Within r²SCAN, PV [I4_1md] is found to have a total magnetic moment per atom of 0.00 μ_B/atom. Within the learned potential PET-MAD, at its own relaxed structure and not DFT's, WO3 [Cmcm] is found to have an equilibrium volume predicted by a machine-learned interatomic potential of 12.60 Å³/atom, a formation energy ΔEf with structures relaxed and evaluated by a machine-learned interatomic potential of -2.229 eV/atom and a machine-learned force field energy above the hull of competing phases at MLFF-optimised geometries of 81 meV/atom. When WO3 (P21/c) is measured, the volume is 13.22 Å³/atom (diffraction) and the formation enthalpy is -841 kJ/mol (298 K). Within r2SCAN+U, Ir3O20Ru2Si2Ti3 [Cmmm] (remark: the magnetic order is undecided) is found to have a highest magnetic moment on any atom of 0.31 Bohr magnetons, a magnetisation μ0M of 0.05 T, an absolute DOS spin polarization at EF of 27 % and an energy change from FM to the most stable non-FM ordering of -1 meV per magnetic atom. Within r²SCAN, FeP3Ru2 [Pnma] is found to have a highest magnetic moment on any atom of 1.65 Bohr magnetons, a magnetisation μ0M of 0.00 T, an absolute DOS spin polarization at EF of 0.00 % and an energy change from FM to the most stable non-FM ordering of -88 meV per magnetic atom. Within r2SCAN+rVV10, InSbSn [P3m1] is found to have a total magnetic moment per atom of 0.00 μ_B/atom. Fe3Co4 [C2/m] was studied in r²SCAN, where its shear modulus G equals 115 GPa and its elastic modulus equals 290 GPa. Al2WO6 [P42/mnm] was studied in r2SCAN+U, where its shear modulus G equals 146 GPa and its elastic modulus equals 364 GPa. Within r²SCAN, Nb8Se13Te3Ti2 [P3m1] is found to have a density ρ of 6.65 g/cm^3, a formation energy with respect to competing phases of 12 meV/atom, a cohesion energy of 4.90 eV/atom and a DOS at EF of 0.28 per eV per atom.